Calculated properties

Crystal	Symmetry	System	Method	Electron work function [eV]	experimental value
Al (1 1 0) surface	-	8.5 Å film	rSCAN	4.0	work function = 4.28 eV (fcc, (110) face)
Sr4Bi2O	I4/mmm	(100) surface, 7.6 Å film	DFT (PBEsol)	2.4	-
CuO4Sr2 (0 0 1) surface	I4/mmm	18.6 Å film	DFT (PBE)	3.8	-
rutile-type O2Ru (1 0 0) surface	-	11.2 Å film	WC	5.7	O2Ru (P42/mnm): work function = 5.1 eV